Calculated properties

Crystal	Space group	System	Functional	Remark	Highest zone-center phonon frequency [cm-1]	observed
NaYbS₂	R3̄m, No. 166	-	PBE	without LO-TO splitting	278	-
L12 PdCu₃	-	biaxial ε∥ = +2%, (001) plane	PBEsol	without LO-TO splitting	248	-
HfZrGe2S8	P2	-	MACE-MPA-0 (machine-learned potential)	without LO-TO splitting	419	-
La₄PdCuO₈	C2/m, No. 12	-	MACE-MPA-0 (machine-learned potential)	without LO-TO splitting	759	-
CdHgZn₂S₄	P3m1, No. 156	-	MACE-MPA-0 (machine-learned potential)	without LO-TO splitting	308	-
BaMg₂Bi₂	P3̄m1, No. 164	uniaxial strain ε = +1.2% along [0001]	LDA	without LO-TO splitting	226	-
LiCaN	Pnma, No. 62	-	PBEsol	without LO-TO splitting	626	-
Cs₂SnGeCl₆	P4/mmm, No. 123	-	PET-MAD-S 1.6 (machine-learned potential)	without LO-TO splitting	236	-
Cd₅ZnS₃Se₃	P3m1, No. 156	-	MACE-MPA-0 (machine-learned potential)	without LO-TO splitting	285	-
Li2PdAl	F-43m	on the lattice of Li2AgAl	PET-MAD-S 1.6 (machine-learned potential)	without LO-TO splitting	391	-
TiHfCN	P4/mmm, No. 123	uniaxial ε_[001] = +1.6%, ε⊥ = 0	r²SCAN	without LO-TO splitting	600	-
SrAl₂HfO₆	R32, No. 155	-	MACE-MPA-0 (machine-learned potential)	without LO-TO splitting	776	-
cubic ZrO2	Fm-3m	-	PBE	without LO-TO splitting	551	ZrO2 (monoclinic, P21/c): highest zone-centre phonon 753 cm⁻¹ (powder, Raman spectroscopy)
Hg₂SeTe	P3m1, No. 156	using the Cd₂SeTe cell parameters	Stillinger-Weber (force field)	without LO-TO splitting	207	-
hexagonal Na₃Sb	P6₃/mmc, No. 194	-	PBEsol+D4	without LO-TO splitting	202	-
MnFeCo6	P4/mmm	-	SevenNet-0 (machine-learned potential)	without LO-TO splitting	221	-